Within DFT-r2SCAN, Ni2Cu3Ag3Al2 [Pm, no. 6] is found to have a calculated Eg of 0.00 eV.
Within vdW-DF, the (10-11) surface of SrOs2O6 [P-31m] (10.2 Å film) is found to have a calculated Eg of 0.00 eV.
celestine (SrSO4) [Pnma] was studied in mBEEF, where its calculated Eg equals 7.29 eV.
Ni10HgAu [C2/m, no. 12] was studied in DFT-HSE06 (remark: doubtful: the cell isn't fully relaxed), where its calculated Eg equals 0.00 eV.
Within DFT-HSE06, the (0 0 1) face of RuPS [P21/c, no. 14] (t_film = 10.8 Å) is found to have a calculated Eg of 0.87 eV.
The (1 1 0) face of Pt4Au5 [I4/mmm, no. 139] (t_film = 12.1 Å) was studied in SG4, where its calculated Eg equals 0.00 eV.
Within vdW-DF3-opt2, Sc3Au3ZnSn2 [Amm2] is found to have a calculated Eg of 0.00 eV.
The (11-20) face of TiWN2 [P3m1, no. 156] (t_film = 6.1 Å) was studied in HSEsol, where its calculated Eg equals 0.00 eV.
Sc4ZrAg5 [P4/mmm, no. 123] was studied in DFT-HSE06, where its calculated Eg equals 0.00 eV.
Within HISS, the (0 0 1) face of ZrCuGe [Pnma, no. 62] (t_film = 7.3 Å) is found to have a calculated Eg of 0.00 eV.
Within DFT-PBEsol, Fe5Sb3As [Imm2, no. 44] is found to have a calculated Eg of 0.00 eV.
Within DFT-HSE06, FeCoGaSi [F-43m, no. 216] is found to have a calculated Eg of 0.00 eV.
Within DFT-HSE06, a slab cut parallel to the (10-10) plane of Sc3Ru2NiSn3 (approximately 13 Å thick, indexed in the ordered unit cell, with Lu on the outermost Sc sites) is found to have a calculated Eg of 0.00 eV.
Within DFT-HSE06, Y5Ru4Ga [P4/mmm, no. 123] is found to have a calculated Eg of 0.00 eV.
The (110) surface of Ag7Cu3 [P4mm] (6.0 Å film) was studied in r2SCAN+SOC, where its calculated Eg equals 0.00 eV.
The (1 1 0) face of In2SbBi [I-42d, no. 122] (t_film = 7.0 Å) was studied in DFT-HSE06, where its calculated Eg equals 0.57 eV.
SrCaCo4B4 [F222, no. 22] was studied in DFT-PBEsol, where its calculated Eg equals 0.00 eV.
ThOHCl [R-3m, no. 166] was studied in HISS, where its calculated Eg equals 6.02 eV.
The (010) surface of FeAuSb4 [P21/c] (12.8 Å film) was studied in DFT-r2SCAN, where its calculated Eg equals 0.00 eV.
ScHf3C2S2 [P3m1] was studied in HSEsol, where its calculated Eg equals 0.00 eV.
Within HISS, the (11-20) surface of NdAlH6 [R-3m] (6.3 Å film) is found to have a calculated Eg of 3.73 eV.
Within HISS, the (1 0 0) face of B2NP [P-4m2, no. 115] (t_film = 13.0 Å) is found to have a calculated Eg of 1.46 eV.
Within MGGAC, Li4YLu3Pt4Ge4 [P-43m, no. 215] is found to have a calculated Eg of 0.85 eV.
A slab cut parallel to the (100) plane of Co3Ga (~7 Å thick, outermost Ga replaced by Sn) was studied in DFT-HSE06, where its calculated Eg equals 0.00 eV.
The (1 0 1) face of AgBiOSe [P4/nmm, no. 129] (t_film = 11.0 Å) was studied in DFT-HSE06, where its calculated Eg equals 0.99 eV. As measured, bulk AgBiOSe (P4/nmm) has a band gap of 0.95 eV (powder, diffuse reflectance).
A (100) film of Lu2Ni2In (about 7 Å thick) was studied in DFT-HSE06, where its calculated Eg equals 0.00 eV.
Y6In5Ga [Cmmm] was studied in DFT-HSE06, where its calculated Eg equals 0.00 eV.
Within DFT-HSE06, the (11-20) face of MgY2CoO6 [R-3, no. 148] (t_film = 5.4 Å) is found to have a calculated Eg of 2.52 eV.
Within v2-sregTM, the (1 0 0) face of CaPtPdGa2 [P4/nmm, no. 129] (t_film = 6.1 Å) is found to have a calculated Eg of 0.00 eV.
Within r2SCAN+rVV10, the (1 0 0) face of RbAgO2 [Cmcm, no. 63] (t_film = 9.3 Å) is found to have a calculated Eg of 1.07 eV.
BaMnPtO6 [P312] was studied in DFT-HSE06, where its calculated Eg equals 1.04 eV.
The (1 1 0) face of UAs (uranium arsenide) [Pm-3m, no. 221] (t_film = 7.3 Å) was studied in DFT-r2SCAN, where its calculated Eg equals 0.00 eV. Experimentally, bulk UAs (Fm-3m) has a band gap of 0 eV (a metal, no gap).